Ba2Zn7F18 (P-1): calculated and measured properties

Volume. Measurements give 12.68 Å³/atom (diffraction). Calculations give 12.63 Å³/atom with r2SCAN meta-GGA.